- MgHg3Zn2S2Se4 (space group P1): DFT-HSE06 E_f -0.7 eV atom⁻¹
- BaAl5 (space group P6/mmm): DFT-PBEsol electronic DOS in a window of about ±0.2 eV centered on the Fermi energy 0.447 states/eV per atom, direction-averaged ω_p 5.862 eV, unscreened plasma energy in the basal plane 6.780 eV, ħω_p,c 3.337 eV, orientationally averaged ρλ figure of merit 12.62 10⁻¹⁶ Ω m², basal-plane ρλ 9.896 10⁻¹⁶ Ω m²
- Ba3MgO (space group Pm-3m), under biaxial strain of +2% in the (001) plane, other dimensions fixed: DFT-r2SCAN lowest q = 0 optical phonon frequency ν_opt (minus sign if imaginary) -49.17 1/cm
- Ag3AuS2 (space group R32): vdW-DF3-opt2 volume 23 A^3/atom [experiment: Ag3AuS2 (P4132): volume 19.13 Å³/atom (diffraction)]
- Co5NiAl2 (space group I4/mmm): optB88-vdW net magnetization 0.8 μ_B/atom
- GaAsS4 (space group I-4), under 1.5 GPa: DFT-HSE06 computed bandgap 2.7 eV
- RbBeBr3 (space group Cmc21): DFT-PBEsol volume 31 A^3/atom
- SnPtS4 (space group P-3m1), at 1 GPa: PBE0 computed bandgap 2.1 eV
- calomel (mercury monochloride): rev-vdW-DF2 volume 28 A^3/atom [experiment: volume 27.35 Å³/atom (diffraction)]
- Ba2ScVO6 (space group Fm-3m): DFT (LDA) E_f -3.3 eV atom⁻¹
- Cd4S3Te (space group Cm): N12 θ_D from the mean sound velocity 203.6 K
- Al5P4As (space group I-4m2): PBEsol+D3 (remark: doubtful: it includes the strain energy of another functional's geometry) E_f -0.5 eV atom⁻¹